formula, symmetry, case, theory, remark, result, observed
ordered Ge1.5Si1.5N4, P-6, (0001) in-plane biaxial strain of -1.5%, DFT (PBEsol), -, cell length a 7.716 Å; c-axis length 3.015 Å; ρ 4.425 g cm⁻³; average distance from each atom to its closest neighbor 1.753 Å; minimum first-shell coordination distance d_min of Ge 1.812 Å; d_max from Ge to its first coordination shell 1.839 Å, -
ordered W0.5Mo0.5Al5, P312, -, PET-OMAD-S (machine-learned potential), without LO-TO splitting, highest-frequency Γ mode without LO–TO splitting 392 1/cm, -
ordered Sn0.25Ge0.5Si0.25, Cm, "Cm configuration, 50% heteroatomic pairs", GFN1-xTB (tight binding), -, V/N 25.5 Å3/atom, -
AlVC2, P3m1, -, DFT (PBEsol), -, cell length a 3.350 Å; c-axis length 12.94 Å; ρ 4.037 g cm⁻³; average distance from each atom to its closest neighbor 1.965 Å, -
IrCo2, I4/mcm, -, DFT (PBE), -, magnetic moment per atom 1.18 μ_B/atom, -
AgTaO3, R-3c, +1.5% uniaxial strain along [1-100], SevenNet-0 (machine-learned potential), -, V/N 12.6 Å3/atom, unstrained AgTaO3 (R3c): volume = 12.10 Å³/atom (diffraction)
alpha-quartz silicon(IV) oxide, -, under an applied pressure of 1.5 GPa, DFT (PBEsol), -, cell length a 4.881 Å; c-axis length 5.391 Å; ρ 2.691 g cm⁻³; average distance from each atom to its closest neighbor 1.619 Å; minimum first-shell coordination distance d_min of O 1.619 Å; d_max from O to its first coordination shell 1.624 Å, "SiO2 (α-quartz, P3121) at ambient pressure: a = 4.9, c = 5.397 Å (single crystal); SiO2 (β-quartz (low-temperature form, trigonal), P3121) at ambient pressure: density = 2.65 g/cm³ (293 K)"
Cr2Tl, I4/mmm, (001) in-plane biaxial strain of -3%, DFT (PBE), -, electronic density of states near the Fermi level (within about 0.2 eV) 0.996 states/eV per atom; average Fermi velocity 2.781 10⁵ m/s; strain energy per atom 11.41 meV/atom; half-trace of the in-plane stress tensor (compression negative) -4.044 GPa, -
Ni4N, Pm-3m, -0.5% biaxial strain in the (110) plane, LDA (VWN), -, electronic density of states near the Fermi level (within about 0.2 eV) 1.574 states/eV per atom; spin polarisation of the electronic states near the Fermi level -38.34 %; maximum spin magnetic moment on a single atom 0.580 μ_B, -
Cs2ZrBr3I3, R3m, (0001) in-plane biaxial strain of +1%, r2SCAN meta-GGA, -, computed energy gap 2.36 eV, -
Sc3GaO6, R3, -, SevenNet-l3i5+D3(BJ) (machine-learned potential), -, V/N 11.2 Å3/atom, -
Cu2PBr, R3m, -, DFT (PBE), -, electronic density of states near the Fermi level (within about 0.2 eV) 0.520 states/eV per atom; average Fermi velocity 4.269 10⁵ m/s, -
TaMoCo6, P4/mmm, under an applied pressure of 5 GPa, DFT (PBE), -, electronic density of states near the Fermi level (within about 0.2 eV) 0.920 states/eV per atom, -
ordered Cd0.6Hg0.4S0.6Se0.4, R3m, -, HSE06+D3(BJ), -, computed smallest direct gap 0.623 eV, -
Nb6CP5, P2/m, -, TPSS, -, electronic density of states near the Fermi level (within about 0.4 eV) 0.571 states/eV per atom, -
beta-trisilicon tetranitride, P6_3/m, P63/m symmetry prior to optimization, DFT-LDA, -, direction-averaged optical dielectric constant 4.301, electronic permittivity = 4
Na2Se, P63/mmc, -, DFT (PBE), -, c33 26.58 GPa; c44 14.59 GPa, -
HfZrTaN3, P-3m1, -, DFT (PBE), -, ρ 11.86 g cm⁻³; average distance from each atom to its closest neighbor 2.241 Å; cell length a 3.194 Å; c-axis length 15.62 Å; mean distance d_avg of the 6 nearest atoms from the Ta site 2.215 Å, -
PtPdSi2, P2_1/m, (001) in-plane biaxial strain of -3%, MACE-MPA-0 (machine-learned potential), -, V/N 14.5 Å3/atom, -
lead(II) selenite, -, "2D sheet, +1.5% equibiaxial in-plane strain", GLLB-SC, -, computed smallest direct gap 6.465 eV, -
niobium monoarsenide, I4_1md, uniaxially strained by +1.2% along [001], DFT (PBEsol), "doubtful: the k-mesh, or the interpolation on it, may be too coarse; without LO-TO splitting", highest-frequency Γ mode without LO–TO splitting 271 1/cm, "NbAs (I41md): highest zone-centre phonon = 268 cm⁻¹ (at room temperature, by Raman spectroscopy, on a single crystal)"
Hf3ZrCN3, R3m, -, DFT-LDA, -, electronic density of states near the Fermi level (within about 0.2 eV) 0.275 states/eV per atom, -
L12 LuAl3, -, with the lattice vectors of LuGa3, r2SCAN meta-GGA, -, Poisson's ratio (Voigt–Reuss–Hill average) 0.168; longitudinal acoustic velocity (polycrystalline average) 5.610 km/s; polycrystalline shear wave velocity 3.543 km/s; ΘD (elastic) 442.4 K, -
CuCr2O4, Fd-3m, -, DFT (PBE), -, cell length a 8.371 Å; ρ 5.243 g cm⁻³; average distance from each atom to its closest neighbor 1.988 Å; minimum first-shell coordination distance d_min of Cu 2.014 Å; d_max from Cu to its first coordination shell 2.014 Å, a = 8.35 Å (spinel); CuCr2O4 (phase not stated): density = 5.4 g/cm³ (tetragonal crystals)
beta-indium(II) selenide, -, -, MACE-MPA-0+D3(BJ) (machine-learned potential), -, c44 8.06 GPa; Poisson's ratio (Voigt–Reuss–Hill average) 0.294, -
BSb, P63/mmc, -, rev-vdW-DF2, -, ρ 4.733 g cm⁻³; average distance from each atom to its closest neighbor 2.157 Å; cell length a 3.737 Å; mean distance d_avg of the 3 nearest atoms from the Sb site 2.157 Å, -
Cd3SeTe2, P3m1, uniaxially strained by +0.5% along [1-100], DFT (PBE), doubtful: the gap is so narrow that the bands may be inverted, electron effective mass 0.04 mₑ, -
Ba2TiPbO6, Amm2, (001) in-plane biaxial strain of -0.75%, r2SCAN meta-GGA, -, V/N 14.5 Å3/atom, -
Pb2ZrSnO6, P4/mmm, -, DFT (PBEsol), -, electron effective mass 0.28 mₑ, -
Ta3VW2N6, Pmm2, -1.5% biaxial strain in the (001) plane, r2SCAN meta-GGA, -, cell length a 2.860 Å; b-axis lattice constant 8.380 Å; c-axis length 5.043 Å; ρ 14.37 g cm⁻³; average distance from each atom to its closest neighbor 2.162 Å; minimum first-shell coordination distance d_min of N 2.145 Å, -
MnCoAs4, P2/m, "+2% biaxial strain in (001), no Poisson relaxation", DFT (PBEsol), -, electronic density of states near the Fermi level (within about 0.2 eV) 0.478 states/eV per atom; spin polarisation of the electronic states near the Fermi level -63.51 %; maximum spin magnetic moment on a single atom 0.706 μ_B; strain energy per atom 13.33 meV/atom; half-trace of the in-plane stress tensor (compression negative) 6.719 GPa, -
ordered Hf0.5Zr0.5CO4, I-4m2, under an applied pressure of 6 GPa, DFT (PBEsol), -, cell length a 6.315 Å; c-axis length 5.419 Å; ρ 6.481 g cm⁻³; average distance from each atom to its closest neighbor 1.513 Å; minimum first-shell coordination distance d_min of O 1.390 Å; d_max from O to its first coordination shell 1.391 Å, -